crystal & space group & system & method & remark & result & expt. \\
\hline
RbBa$_{2}$I$_{5}$ (rubidium barium iodide) & No. 14 & - & r2SCAN & - & formation energy -2.02 eV/atom & - \\
zinc-blende manganese telluride & - & (3 3 1) facet & r2SCAN+rVV10 & may be polar & surface energy 0.58 J/m2 & - \\
La$_{2}$SnSe$_{5}$ (lanthanum tin selenide) & No. 55 & - & r2SCAN+rVV10 & - & formation energy -1.67 eV/atom & - \\
Ta2Cr2C3 & R-3m & - & r2SCAN & - & formation energy -0.37 eV/atom & - \\
Ti$_{2}$GeN & No. 194 & - & r2SCAN+DMFT at 600 K, paramagnetic & - & mass enhancement by DMFT 1.16; electronic heat capacity coefficient γ by DMFT, per formula unit 5.3 mJ/(mol K²); instantaneous local moment by DMFT 1.524 μB; lasting local moment by DMFT 0.09 μB; paramagnet's gap by DMFT 0.0 eV & - \\
9R-barium manganite & - & - & r2SCAN+U & - & net magnetic moment 0.00 μB/atom & - \\
Y$_{3}$Ni$_{3}$Ga$_{8}$ intermetallic & No. 71 & - & PBEsol & - & shear modulus 67 GPa; Young's modulus 166 GPa & - \\
La$_{4}$O$_{4}$Se$_{3}$ & No. 38 & - & r2SCAN & - & density 6.10 g/cm³; energy above competing phases -37 meV/atom; cohesive energy 6.28 eV/atom & density 6.1 g/cm³ (single crystal, X-ray diffraction) \\
orthorhombic distrontium silicide & No. 62 & - & HSE06 & - & volume 33.4 Å³/atom & volume 33.35 Å³/atom (diffraction) \\
Ca$_{2}$PtSi$_{2}$ (calcium platinum silicide) & No. 71 & (0 1 3) facet & r2SCAN & - & surface energy 1.04 J/m2 & - \\
Mn$_{5}$Co$_{6}$Al intermetallic & No. 65 & - & r2SCAN & - & density 7.95 g/cm³; energy above competing phases 50 meV/atom; cohesive energy 4.20 eV/atom; states at Fermi level 0.58 per eV per atom & - \\
Ag$_{3}$Zr$_{2}$F$_{14}$ (silver zirconium fluoride) & No. 12 & - & HSE06 & - & calculated band gap 2.85 eV & - \\